We ran PET-OMAD-S (machine-learned potential) on InGaAlN3 (P3m1, trigonal) (remark: without LO-TO splitting) and found that its maximum zone-center phonon frequency (no LO-TO splitting) is 750 1/cm.
When the (010) surface of TlTaS3 (Pnma) (7.1 Å film) is calculated with PBEsol (remark: doubtful: it includes the strain energy of another functional's geometry), the γ_surf is 0.3 J m⁻².
We ran PBE on a 3C-gallium monophosphide(110) slab (7.8 Å thick) and found that its ionization potential is 5.4 eV. In experiments on it, the ionisation energy is 6.01 eV ((110) face).
We ran PBE+D3(BJ) on a sheet of Ga2SeS (P-3m1) (3 layers) and found that its calculated lowest direct bandgap is 1.595 eV.